GeHf5N8 [#6]; PET-OMat-S+D3(BJ) (machine-learned potential); cell volume per atom: 15.2 Å³/atom
Li2VO2F [C2/m]; r2SCAN meta-GGA; cell volume per atom: 8.3 Å³/atom
In2Te5 [#87]; PET-OMat-S (machine-learned potential); cell volume per atom: 36.9 Å³/atom; vs experiment: In2Te5 (C2/c): volume = 35.19 Å³/atom (diffraction)
Cs2PbSnBr2Cl4 [#139]; PET-MAD-S 1.6 (machine-learned potential); cell volume per atom: 37.2 Å³/atom
Ti4C3N [#166]; DFT (PBE); cell volume per atom: 10.0 Å³/atom
PdZn [#166]; DFT (PBEsol); cell volume per atom: 14.2 Å³/atom; vs experiment: PdZn (P4/mmm): volume = 14.06 Å³/atom (diffraction)
rock-salt InN [#225]; DFT (PBE); cell volume per atom: 13.0 Å³/atom; vs experiment: InN (P63mc): volume = 15.39 Å³/atom (diffraction)
orthorhombic LaScO3; MACE-MPA-0 (machine-learned potential); cell volume per atom: 13.5 Å³/atom; vs experiment: volume = 13.31 Å³/atom (diffraction)
Ga2AlAs3 [Cm]; PET-OMAD-S (machine-learned potential); cell volume per atom: 22.8 Å³/atom
ordered Si0.5Ge0.5O2 [#173]; rigid-ion Morse (force field) (remark: doubtful); cell volume per atom: 18.9 Å³/atom
ScVMnCo [#99]; DFT (PBEsol); cell volume per atom: 12.9 Å³/atom
NiPdGe2 [#31]; PET-OMat-S (machine-learned potential); cell volume per atom: 15.2 Å³/atom